Calculated properties

[PBEsol+D3(BJ)] Cd2SSe [P3m1]: volume per atom = 25.7 A^3/atom
[rev-vdW-DF2] PbSi3C3Sn [P3m1, trigonal]: volume per atom = 15.6 A^3/atom
[DFT-r2SCAN] Li2TiWO6 [P4/m, tetragonal]: volume per atom = 10.6 A^3/atom
[DFT-PBE] Ag2CuSn [Pmn21]: volume per atom = 18.1 A^3/atom
[DFT-r2SCAN] beta-germanium monotelluride: volume per atom = 26.6 A^3/atom; vs expt.: volume = 26.81 Å³/atom (diffraction)
[SevenNet-0 (machine-learned potential)] MgZn6O7 [Cm], +1% biaxial strain in the (001) plane: volume per atom = 12.5 A^3/atom
[DFT-r2SCAN] zinc-blende gallium(III) arsenide [F-43m, cubic]: volume per atom = 22.7 A^3/atom; vs expt.: volume = 22.59 Å³/atom (diffraction)
[bond-order (force field)] Cd2ZnTe3 [Cmc21, orthorhombic], (010) in-plane biaxial strain of +1%: volume per atom = 32.1 A^3/atom